Computed values

| Crystal | Symmetry | System | Functional | Result | measured |
|---|---|---|---|---|---|
| Co3Fe | P-3m1 | - | DFT (PBE) | theoretical Eg 0.00 eV | - |
| MoPt2-type VNi2 | - | -1.5% (100) biaxial strain | DFT (r2SCAN) | unit cell dimension a 2.546 angstrom; unit-cell parameter b 3.480 angstrom; lattice parameter c 7.429 angstrom; crystal density 8.493 g/cm^3; avg. NN distance rNN 2.465 angstrom; distance from vanadium to the closest atom in its first coordination shell 2.465 angstrom | VNi2 (Immm): a = 2.559, b = 3.549, c = 7.641 Å (diffraction, on the paper's own axes) |
| rocksalt CsCl | Fm-3m | at 3 gigapascals | DFT (r2SCAN) | unit cell dimension a 6.678 angstrom; crystal density 3.756 g/cm^3; avg. NN distance rNN 3.339 angstrom; distance from chlorine to the closest atom in its first coordination shell 3.339 angstrom; longest Cl bond length in the first coordination shell 3.339 angstrom; volumetric strain -13.29 % | CsCl (halite type, Fm-3m) at ambient pressure: density = 3.23 g/cm³ (high-temperature phase); CsCl (β (rock salt), Fm-3m) at ambient pressure: a = 7.11 Å (above 730 K) |
| trigonal InAl2As3 | P3m1 | uniaxial [0001] strain of +2.4%, laterally clamped | SevenNet-l3i5 (machine-learned potential) | E(ε) − E(0) 4.754 meV/atom; applied uniaxial stress (σ > 0 for tension) 2.430 GPa | - |